Q: What does optB88-vdW give for TiTaSi4 in F222, no. 22?
A: The calculated band gap is 0.0 eV.

Q: What does DFT-HSE06 give for AlBaSr2 in P4mm, no. 99 (in the Sr2CaAl lattice)?
A: The calculated band gap is 0.0 eV.

Q: What does HSE06+D3(BJ) give for tetragonal germanium phosphide?
A: The calculated band gap is 0.0 eV.
Experiment gives GeP (C2/m) a band gap of 0.9 eV.

Q: What does DFT-r2SCAN give for NbVCN in P4/nmm, no. 129?
A: The calculated band gap is 0.0 eV.

Q: What does MN15-L give for Y2BiSbSe6 in Pm (on the lattice of Y2BiSbS6)?
A: The calculated band gap is 0.7 eV.

Task: estimate the DFT-r2SCAN result for ZnHg2MgS4 in R3m, no. 160.
Answer: calculated band gap 1.0 eV

Task: estimate the DFT-PBEsol result for greenockite (cadmium sulfide) (+1% equibiaxial strain in (11-20)).
Answer: calculated band gap 1.0 eV
As measured, unstrained CdS (greenockite, P63mc) has a band gap of 2.4 eV.

Q: What does HSE06+D3(BJ) give for TiZr3P2S4 in Pm, no. 6?
A: The calculated band gap is 0.0 eV.

Task: estimate the evGW@r²SCAN result for scheelite-type barium molybdate in I41/a, no. 88.
Answer: calculated band gap 7.2 eV
As measured, it has a band gap of 4.43 eV (Urbach fit of absorption edge).

Q: What does DFT-HSE06 give for Hf4InC2Se in P-6m2?
A: The calculated band gap is 0.0 eV.

Q: What does DFT-HSE06 give for PbIrNb in F-43m, no. 216?
A: The calculated band gap is 1.4 eV.

Q: What does vdW-DF2 give for AgLaSe2 in P2/m, no. 10?
A: The calculated band gap is 2.0 eV.

Q: What does DD-RSH-CAM give for Sn3S2Se4 in P3m1, no. 156 (uniaxial [0001] strain of -0.5%)?
A: The calculated band gap is 1.5 eV.

Q: What does DFT-PBEsol give for CsCl3 in R-3m, no. 166 (in the CsBr3 lattice)?
A: The calculated band gap is 2.6 eV.

Q: What does r²SCAN0 give for ordered Mg0.5Zn0.5O in P-4m2, no. 115?
A: The calculated band gap is 4.5 eV.
When Mg0.5Zn0.5O (alloy, P63mc) is measured, the band gap is 4.5 eV (film).

Task: estimate the HSE12s result for TcRbF6 in Fm-3m, no. 225 (+3% equibiaxial strain in (110)) (remark: doubtful).
Answer: calculated band gap 2.9 eV